DFT results

K6ZnTe4 (space group P6_3mc)
functional: PBE
heat of formation: -0.96 eV per atom

MnPt2Ni9 (space group P-3m1)
functional: PBE
remark: doubtful: it includes the strain energy of another functional's geometry
heat of formation: -0.05 eV per atom

ZnAuAlO4 (space group R3m)
functional: PBE+D3
remark: doubtful: it includes the strain energy of another functional's geometry
heat of formation: -1.36 eV per atom

LaYAl2O6 (space group R32)
functional: PBE
heat of formation: -3.24 eV per atom

CuGaAsBr (space group I2_12_12_1)
functional: LDA
heat of formation: -0.28 eV per atom

HfSiO4 (space group P2)
functional: r2SCAN
heat of formation: -3.23 eV per atom
experimental value: HfSiO4 (I41/amd): formation enthalpy = -2050 kJ/mol (powder, 298 K, drop solution calorimetry)

GaAl2BP4 (space group Cm)
functional: r2SCAN
remark: doubtful: it includes the strain energy of another functional's geometry
heat of formation: -0.43 eV per atom

YInN2 (space group Cm)
functional: PET-OMat-S (machine-learned potential)
heat of formation: -0.77 eV per atom

ordered InSe0.5S0.5 (space group P-6m2)
functional: r2SCAN
remark: doubtful: it includes the strain energy of another functional's geometry
heat of formation: -0.70 eV per atom

Mg4Bi2Se (space group P4/mmm)
functional: PET-OMat-S (machine-learned potential)
heat of formation: -0.20 eV per atom

WMoSe3Te (space group P3m1)
functional: PBE+rVV10L
remark: doubtful: it includes the strain energy of another functional's geometry
heat of formation: -0.48 eV per atom

WSi3O8 (space group C2)
functional: LDA
remark: doubtful: it relaxed to a cell whose proportions differ from the given one's by over 8%
heat of formation: -2.64 eV per atom

As3N5 (space group Imm2)
functional: LDA
heat of formation: 0.44 eV per atom

Pb4SnSe3Te2 (space group Cm)
functional: PET-OMAD-S (machine-learned potential)
heat of formation: -0.44 eV per atom

Bi2SbS3 (space group P3m1)
functional: LDA
heat of formation: -0.30 eV per atom

Ba2AsTaO6 (space group Pmm2)
functional: LDA
remark: doubtful: it includes the strain energy of another functional's geometry
heat of formation: -2.83 eV per atom

ZnSnCTe (space group I212121)
functional: PET-OMat-S (machine-learned potential)
heat of formation: 0.44 eV per atom

Ta4Rh3Co9 (space group P-6m2)
functional: PBE
heat of formation: -0.29 eV per atom

Y3GaP4 (space group Pm-3m)
functional: PBEsol
heat of formation: -1.13 eV per atom

MgO
functional: WC
heat of formation: -2.88 eV per atom
experimental value: formation enthalpy = -601.7 kJ/mol (298 K, Kubaschewski thermochemical tables)

MgCu2PbTe4 (space group I-4)
functional: PBE
heat of formation: -0.27 eV per atom

GaGe (space group P6_3/mmc)
functional: AM05
heat of formation: 0.15 eV per atom

Fe3NiB4 (space group Pmn2_1)
functional: PBE
remark: doubtful: it includes the strain energy of another functional's geometry
heat of formation: -0.33 eV per atom

SnZnO2 (space group R3m)
functional: MACE-MPA-0 (machine-learned potential)
heat of formation: -1.27 eV per atom

cubic SrRuO3 (space group Pm-3m)
functional: PBEsol
heat of formation: -1.88 eV per atom

ordered Ge0.75Si0.25 (space group P3m1)
functional: PBE+D3
heat of formation: 0.03 eV per atom

GeNb3C3Sn (space group P3m1)
functional: rVV10
heat of formation: 0.16 eV per atom

LiBiO2 (space group P4mm)
functional: PBE+D3(BJ)
heat of formation: -1.49 eV per atom

B1 PbTe
functional: PBEsol
heat of formation: -0.38 eV per atom
experimental value: formation enthalpy = -68.6 kJ/mol (cubic, 298 K)

TiTaGeSi3 (space group C2)
functional: SevenNet-l3i5 (machine-learned potential)
heat of formation: -0.47 eV per atom

WMo2O6 (space group P3m1)
functional: PBE
remark: doubtful: it includes the strain energy of another functional's geometry
heat of formation: -1.88 eV per atom

Mn3SnC (space group Pm-3m)
functional: vdW-DF2
remark: doubtful: it includes the strain energy of another functional's geometry
heat of formation: 0.30 eV per atom